With r2SCAN+rVV10, we obtain for ordered In0.25Ga0.5Al0.25As in Pmn2_1 a total magnetic moment per atom of 0.0 Bohr magnetons per atom.
Calculations on Si: silicon with 2 As added and 3 Si removed, structure 12650c with PBEsol yield an E − E_start of -0.88 eV.
With LDA, we obtain for Sn3Nb2Ti3 in P6_3/mcm a total magnetic moment per atom of 0.0 Bohr magnetons per atom.
With r²SCAN, we obtain for Ba2Rh3IrP4 in P-4m2 a V/N of 20 Å3/atom.
Calculations on SnGa2Te4 in I-4 with r²SCAN yield an E_f of -0.3 eV/atom.
Calculations on Cu5ZrSb in P4/nmm with r²SCAN yield a total magnetic moment per atom of 0.0 Bohr magnetons per atom.
Calculations on TiP2 in I4/mcm with r²SCAN yield a total magnetic moment per atom of 0.0 Bohr magnetons per atom.
Calculations on Ge in Si(001) at −0.5% strain under Te at Δμ = −0.7 eV with r²SCAN yield a surface formation energy of 0.839 J/m², an avg. surface stress of -1.23 N/m, a distance in chemical potential to a phase boundary of 0.56 eV and an E_seg of -0.00603 eV.
Calculations on Tl3SbTeS2 in Cm with HSE06+D3 yield a V/N of 29 Å3/atom.
In experiments on Ce2O3 (P-3m1), the band gap is 2.4 eV. With r²SCAN, we obtain for hexagonal cerium(III) oxide a calculated band gap of 0.6 eV.
With r²SCAN, we obtain for Al8Co7 in P4/m a calculated density of 5.98 g/cc, a cohesive energy of 4.61 eV/atom and a Fermi-level density of states of 0.301 per eV per atom.
Calculations on pirquitasite (silver zinc tin sulfide) in I-4 with HSE06 yield a calculated smallest direct gap of 1.64 eV.
Calculations on the cation-first junction between AlInAs2 and underlying GaInSb2 held at +0% strain with PBEsol yield an unsigned barrier strain of 7.39 %.
Calculations on AlNi4La in Cmmm with r²SCAN yield a V/N of 15 Å3/atom.
Calculations on Li4MoO5 in C2/c with PBEsol yield a calculated density of 3.35 g/cc.
Calculations on the β-GaCo (110) surface with learned potential, on a structure that it relaxed and DFT didn't yield a H adsorption energy from a machine-learned potential (structure relaxed with the same potential) of -0.40 eV, a MLIP adsorption energy of CH3 (MLIP-relaxed structure) of 0.75 eV and an adsorption energy difference E_ads(H) − E_ads(CH3) from MLIP relaxations of -1.15 eV.
Calculations on the GaCu (101) surface in P4/mmm with PET-MAD, on a structure that it relaxed and DFT didn't yield a H adsorption energy from a machine-learned potential (structure relaxed with the same potential) of 0.12 eV, a MLIP adsorption energy of CO (MLIP-relaxed structure) of -0.39 eV and an adsorption energy difference E_ads(H) − E_ads(CO) from MLIP relaxations of 0.51 eV.
Calculations on AlNiTb in P-62m with r²SCAN yield a calculated density of 7.52 g/cc, a signed distance to the hull of all other phases (positive above) of 6 meV atom⁻¹ and a Fermi-level density of states of 0.75 per eV per atom.
Calculations on Bi2Rh2Nb3 in P4/mmm with r2SCAN+rVV10 yield a V/N of 21 Å3/atom.
Calculations on AlCsTe2 in C2/c with r2SCAN+rVV10 yield an E_f of -1.0 eV/atom.
With DD-r2SCANH with spin-orbit coupling, we obtain for CaZnSi3O8 in P-1 a calculated band gap of 8.4 eV.
With r²SCAN, we obtain for the CsCl-type AuMg (111) surface a surface formation energy of 1.1 J/m².
With PBE, we obtain for the V Σ5(310) GB with B a mean solute segregation energy of -2.77 eV per solute, an embrittling potency of the solute of -1.52 eV per solute, a segregation energy of the most weakly bound segregant of -2.77 eV and a grain boundary excess volume per unit area of 0.343 Å.
Calculations on Al3Ca4Si3 in P-3m1 with r²SCAN yield a total magnetic moment per atom of 0.0 Bohr magnetons per atom.
As measured, ThNF (R-3m) has a band gap of 3.0 eV (approximate experimental value). With HSE06, we obtain for ThNF in R-3m a calculated smallest direct gap of 3.28 eV.
With r²SCAN, we obtain for SrLaNi2N2 in Pmn21 a V/N of 17 Å3/atom.
With r²SCAN, we obtain for Ni2DySb2 in P4/nmm an E_f of -0.6 eV/atom.
Calculations on PdLi2H6 in Fm-3m with r2SCAN+rVV10 yield a total magnetic moment per atom of 0.0 Bohr magnetons per atom.
With PBE, we obtain for the Ga2MgSc2 (201) surface in P4/mbm a work function of 4.0 eV.
With r²SCAN, we obtain for Be3HCO3(OH) in Pm a signed distance to the hull of all other phases (positive above) of 89 meV atom⁻¹.
With r²SCAN, we obtain for ordered USb0.5As1.5 in P-4m2 a total magnetic moment per atom of 0.0 Bohr magnetons per atom.
Calculations on TiS2O7 in R3 with G₀W₀@r2SCAN (without spin-orbit coupling, for such light atoms) yield a calculated G0W0+SOC direct band gap of 4.65 eV and a lowest direct bandgap relative to the fundamental bandgap (one-shot GW with spin-orbit interaction) of 0.03 eV.